Computed values

Formula	Symmetry	Case	Method	Remark	Result	experiment
TiSiO$_4$	P2$_1$/c	-	r2SCAN meta-GGA	-	mean electron mass 1.57 electron masses	-
In2PAs	P-4m2	-	GGA-PBEsol	-	lowest optical phonon at the zone centre (negative if imaginary) 58.48 cm⁻¹	-
Cu	Fm-3m	-	GGA-PBE	-	density of states within about 0.2 eV of the Fermi level 0.309 states/eV per atom; mean Fermi velocity 10.77 10⁵ m/s; shear modulus (Hill average) 51.51 GPa; Young's modulus (Hill average) 138.0 GPa; Poisson's ratio (Hill average) 0.340; longitudinal speed of sound in a polycrystal 4.925 km/s	shear modulus 45 GPa (approximate), Young's modulus 129.8 GPa (fcc), Poisson's ratio 0.36 (>99.95% purity), longitudinal speed of sound 4700 m/s (mean value)
BaSrHf2O6	P4/mmm	+1.5% shear strain between [110] and [001]	r2SCAN meta-GGA	doubtful	hole mass (harmonic mean over directions) 1.257 m_e	-
ordered Ge$_{0.5}$Si$_{0.5}$O$_2$	P6$_3$	-	rSCAN	doubtful: it includes the strain energy of another functional's geometry	energy of formation -2.36 eV per atom	-
ordered Zr$_{0.25}$Hf$_{0.75}$O$_2$	C222	-	GGA-PBEsol	-	mean electron mass 0.61 electron masses	-
In3GaS4	Cm	on the lattice of In3GaSe4	PBE+D3	-	mean electron mass 0.14 electron masses	-
VW	Cmmm	-	GGA-PBEsol	-	volume 14.4 Å³ per atom	-
Br2NbP2Sb	P-6m2	-	PBE+D3(BJ)	-	energy of formation 0.02 eV per atom	-
TiSiC$_2$	P3m1	-	GGA-PBEsol	-	lowest optical phonon at the zone centre (negative if imaginary) 92.09 cm⁻¹	-
SbTe	P6$_3$/mmc	started as wurtzite	PET-OMAD-S (machine-learned potential)	-	volume 37.7 Å³ per atom	-
ordered Cd$_{0.2}$Zn$_{0.8}$S$_{0.6}$Se$_{0.4}$	R3m	-	DFT-LDA	-	energy of formation -0.70 eV per atom	-
CoNiGeSi	P2$_1$	+1% biaxial strain in the (001) plane	PET-MAD-S 1.6 (machine-learned potential)	-	energy relative to the unstrained cell 1.736 meV/atom; mean in-plane stress, positive in tension 2.324 GPa	-
B4AlNSb4	R3m	-	HSE06 hybrid DFT	-	theoretical band gap 0.00 eV	-
ordered Mg$_{0.5}$Cd$_{0.5}$Te	Pmn2$_1$	on the lattice of MgZnTe2	DFT-LDA	-	theoretical smallest direct gap 1.466 eV	-
TaMnRuAl	F$\bar{4}$3m	-0.5% biaxial strain in the (001) plane	GGA-PBE	-	theoretical band gap 0.00 eV	-
Ag	-	-	GGA-PBE	-	elastic constant C44 41.59 GPa; Poisson's ratio (Hill average) 0.363; longitudinal speed of sound in a polycrystal 3.566 km/s; transverse speed of sound in a polycrystal 1.655 km/s; elastic Debye temperature 212.5 K	C44 45.3 GPa (single crystal, 298 K), Poisson's ratio 0.37 (fcc), longitudinal speed of sound 3.7 km/s, transverse speed of sound 1.6 km/s (isotropic), Debye temperature 225 K (fcc, bulk value)
hexagonal WC	-	-	GGA-PBEsol	-	volume 10.3 Å³ per atom	volume 10.38 Å³/atom (300 K, diffraction)
Tm$_2$PtCrO$_6$	P2$_1$/c	-	PBE+U	-	volume 11.6 Å³ per atom	-
ordered Mg$_{0.25}$Cd$_{0.5}$Hg$_{0.25}$Se	Amm2	-	PET-MAD-S 1.6 (machine-learned potential)	-	lowest optical phonon at the zone centre (negative if imaginary) 22.37 cm⁻¹	-
Ni$_3$Pd	Pmm2	-	PET-OMat-S (machine-learned potential)	without LO-TO splitting	top optical phonon 268 cm⁻¹	-
Ni	Fm-3m	-	DFT-LDA	-	volume 10.0 Å³ per atom	volume 10.94 Å³/atom (293 K, diffraction)
HfS2Se2Ta	P3m1	-	PBE+D3(BJ)	-	density 7.572 g/cm³; mean distance to the nearest neighbour 2.547 Å; lattice constant a 3.525 Å; lattice constant c 11.85 Å; mean distance from the Ta site to its 6 nearest neighbours 2.555 Å	-
ordered Zr$_{0.5}$Ti$_{0.5}$N	P4/mmm	-0.5% biaxial strain in the (110) plane	SCAN	-	density of states within about 0.2 eV of the Fermi level 0.390 states/eV per atom; mean Fermi velocity 7.764 10⁵ m/s	-
Ir3Ge7-type Mo$_3$Sb$_7$	-	at 3 GPa	PET-OMat-S (machine-learned potential)	-	volume 21.9 Å³ per atom	-
Al2Se2ClBr	Pmm2	-	PBE+D3(BJ)	-	longest distance from Al to its first shell of neighbours 2.595 Å	-
ordered Zr$_{0.25}$Hf$_{0.75}$Si$_{0.5}$Ge$_{0.5}$	Pm	-	SevenNet-l3i5 (machine-learned potential)	-	shear modulus (Hill average) 55.48 GPa; Young's modulus (Hill average) 144.7 GPa; Poisson's ratio (Hill average) 0.304; longitudinal speed of sound in a polycrystal 4.545 km/s; transverse speed of sound in a polycrystal 2.411 km/s; elastic Debye temperature 306.1 K	-
YSc$_2$In$_3$N$_6$	C2/m	+0.5% biaxial strain in the (010) plane	PET-MAD-S 1.6 (machine-learned potential)	-	volume 12.6 Å³ per atom	-
ordered Mg$_{0.2}$Zn$_{0.8}$O	P3m1	-	GGA-PBEsol	-	hole mass (harmonic mean over directions) 0.655 m_e	-
NbCrN$_2$	P3m1	-	GGA-PBE	-	resistivity times mean free path, ρλ (mean over directions) 12.53 10⁻¹⁶ Ω m²; resistivity times mean free path, ρλ (in the basal plane) 13.57 10⁻¹⁶ Ω m²; resistivity times mean free path, ρλ (along c) 10.86 10⁻¹⁶ Ω m²	-
ordered PbSe$_{0.5}$S$_{0.5}$	-	two-dimensional crystal	GGA-PBE	-	electron affinity 2.83 eV	-
trigonal Te	P3$_1$21	-	DFT-LDA	doubtful	shear modulus (Hill average) 27.45 GPa; Young's modulus (Hill average) 68.39 GPa; elastic constant C11 68.91 GPa; elastic constant C12 16.84 GPa; elastic constant C13 39.64 GPa; elastic constant C33 92.12 GPa	shear modulus 16.67 GPa (A8, approximate), Young's modulus 41 GPa, C11 32.7 GPa (trigonal, single crystal), C12 8.45 GPa (single crystal), C13 25.7 GPa (trigonal, single crystal, 298 K), C33 70 GPa (trigonal, single crystal)